Calculated properties

RhNiCuGa, (110) film, about 8 Å thick, with Ag for the outermost Cu | HSE06 | workfunction 4.73 eV
In5GaN4As2 [P1], Sn substituting for As (next to 1 Ga and 3 In), 1 in 4 | PBEsol | DOS within ~0.4 eV of EF 0.099 states/eV per atom
WSe2 [P-6m2], Mo substituting for W (site 1 of 3), 1 in 12 | rVV10 | calculated largest Eg near the Fermi energy 0.935 eV | calculated HOMO-LUMO energy gap ΔEHL 0.935 eV [experiment: WSe2 (P-6m2): optical gap = 1.61 eV (film, 1 layer, optical absorption edge)]
Ba2MnCrP4O14 [P1] | N12 | calculated bandgap energy 0.98 eV